Band gap: theory against experiment

Th7Os3 (P63mc): expt.: 0 eV (D10_2, a metal, no gap) | calculated: r²SCAN 0.00 eV
MgTa2O6 (P42/mnm): expt.: 4.28 eV (absorption edge in optical transmission) | calculated: r²SCAN 3.40 eV; PBE 2.89 eV; PBE0 5.22 eV; GLLB-SC 5.31 eV; HSE06 4.44 eV; PBEsol 2.88 eV; revPBE+D3 3.00 eV; mBJ 4.13 eV
NaCuHfSe3 (P21/m): expt.: 1.3 eV (powder, diffuse reflectance) | calculated: r²SCAN 0.49 eV
KCu4S3 (P4/mmm): expt.: 0 eV (metallic, no gap) | calculated: PBE 0.00 eV; PBEsol 0.00 eV; OFR2 0.00 eV; r2SCAN+rVV10 0.00 eV; LDA 0.00 eV; HSE03 0.00 eV; HSE06 0.00 eV; r²SCAN 0.00 eV